In3Au4Mn (I4/mmm, #139) was studied in DFT-PBEsol, where its ρ_calc equals 13.28 g/cm3, its average nearest-neighbor distance ⟨dNN⟩ equals 2.843 Å, its unit-cell parameter a equals 4.782 Å, its c-axis lattice parameter equals 12.99 Å and its In-site bond distance averaged over the first neighbor shell equals 3.057 Å.
Within DFT-r2SCAN, Au2SrP2 (I4/mmm, #139) is found to have a ρ_calc of 8.996 g/cm3, an average nearest-neighbor distance ⟨dNN⟩ of 2.614 Å, a unit-cell parameter a of 4.493 Å, a c-axis lattice parameter of 9.939 Å and a mean distance d_avg of the 4 nearest atoms from the Au site of 2.632 Å.
Within DFT-r2SCAN, Ga3Al3Pd4 (Pm, #6) (Pm chemical order, 50% hetero-pairs) is found to have a ρ_calc of 7.425 g/cm3, an average nearest-neighbor distance ⟨dNN⟩ of 2.526 Å, a unit-cell parameter a of 5.194 Å, a unit-cell edge length b of 8.441 Å, a c-axis lattice parameter of 7.302 Å and a conventional unit cell angle β of 90.02 degrees.
Sc2RuPd (Fm-3m) was studied in DFT-r2SCAN, where its ρ_calc equals 7.270 g/cm3, its average nearest-neighbor distance ⟨dNN⟩ equals 2.805 Å, its unit-cell parameter a equals 6.477 Å and its mean distance d_avg of the 8 nearest atoms from the Pd site equals 2.805 Å.
NiCaPH (P6_3mc, #186) was studied in DFT-r2SCAN, where its ρ_calc equals 3.654 g/cm3, its average nearest-neighbor distance ⟨dNN⟩ equals 1.925 Å, its unit-cell parameter a equals 3.760 Å, its c-axis lattice parameter equals 9.708 Å and its Ni-site bond distance averaged over the first neighbor shell equals 1.572 Å.
Pd3Ni2Co4 (Immm, #71) was studied in DFT-r2SCAN, where its ρ_calc equals 10.11 g/cm3, its average nearest-neighbor distance ⟨dNN⟩ equals 2.475 Å, its unit-cell parameter a equals 3.510 Å, its unit-cell edge length b equals 7.862 Å, its c-axis lattice parameter equals 8.006 Å and its mean distance d_avg of the 12 nearest atoms from the Co site equals 2.584 Å.
La2SbO2 (I4/mmm) was studied in DFT-r2SCAN, where its ρ_calc equals 6.230 g/cm3, its average nearest-neighbor distance ⟨dNN⟩ equals 2.626 Å, its unit-cell parameter a equals 4.049 Å, its c-axis lattice parameter equals 14.03 Å and its mean distance d_avg of the 4 nearest atoms from the La site equals 2.366 Å. As measured, it has a = 4.067, c = 13.705 Å (anti-ThCr2Si2 type tetragonal, powder).
Within r²SCAN+D3(BJ), HfSnTe4 (P-3m1) is found to have a ρ_calc of 7.016 g/cm3, an average nearest-neighbor distance ⟨dNN⟩ of 2.912 Å, a unit-cell parameter a of 4.040 Å, a c-axis lattice parameter of 27.04 Å and a mean distance d_avg of the 3 nearest atoms from the Te site of 2.912 Å.
Within DFT-r2SCAN, OsLaRa2O6 (Fm-3m, #225) (+1% biaxial strain parallel to (001)) is found to have a ρ_calc of 8.777 g/cm3, an average nearest-neighbor distance ⟨dNN⟩ of 2.241 Å, a distance from osmium to the closest atom in its first coordination shell of 1.976 Å, a largest Os–ligand distance in the first coordination shell of 1.993 Å and an out-of-plane strain normal to (001) of -0.560 %.
Within DFT-r2SCAN, lanthanum vanadium trioxide (LaVO3) (C2/m, #12) is found to have a ρ_calc of 6.576 g/cm3, an average nearest-neighbor distance ⟨dNN⟩ of 2.073 Å, a unit-cell parameter a of 9.603 Å, a unit-cell edge length b of 5.493 Å, a c-axis lattice parameter of 5.609 Å and a conventional unit cell angle β of 125.7 degrees.
Fe2WNb3 (P4/mmm, #123) (↑↓↑↓ spin stacking of (110) planes) was studied in DFT-r2SCAN, where its ρ_calc equals 10.32 g/cm3 and its average nearest-neighbor distance ⟨dNN⟩ equals 2.703 Å.
Within r²SCAN+D3(BJ), ScSbSeTe2 (R3m) is found to have a ρ_calc of 5.755 g/cm3, an average nearest-neighbor distance ⟨dNN⟩ of 2.860 Å, a unit-cell parameter a of 4.099 Å and a mean distance d_avg of the 6 nearest atoms from the Sc site of 2.841 Å.
Within DFT-r2SCAN, RuHf11 (Immm, #71) is found to have a ρ_calc of 13.42 g/cm3, an average nearest-neighbor distance ⟨dNN⟩ of 2.854 Å, a unit-cell parameter a of 4.776 Å, a unit-cell edge length b of 7.398 Å, a c-axis lattice parameter of 14.46 Å and a Hf-site bond distance averaged over the first neighbor shell of 3.199 Å.
RhZnTe (F-43m, #216) (-2.4% biaxial strain parallel to (110)) was studied in DFT-r2SCAN, where its ρ_calc equals 8.684 g/cm3, its average nearest-neighbor distance ⟨dNN⟩ equals 2.619 Å, its distance from rhodium to the closest atom in its first coordination shell equals 2.616 Å, its largest Rh–ligand distance in the first coordination shell equals 2.666 Å and its out-of-plane strain normal to (110) equals 3.175 %.
Sc2K2O2TeS (Pmm2, #25) was studied in DFT-r2SCAN, where its ρ_calc equals 2.890 g/cm3, its average nearest-neighbor distance ⟨dNN⟩ equals 2.340 Å, its unit-cell parameter a equals 3.634 Å, its unit-cell edge length b equals 4.706 Å, its c-axis lattice parameter equals 12.09 Å and its mean distance d_avg of the 2 nearest atoms from the Sc site equals 2.015 Å.
Within DFT-r2SCAN, Cu2NbMg (Fm-3m, #225) is found to have a ρ_calc of 6.867 g/cm3, an average nearest-neighbor distance ⟨dNN⟩ of 2.677 Å, a unit-cell parameter a of 6.182 Å and a mean distance d_avg of the 8 nearest atoms from the Cu site of 2.677 Å.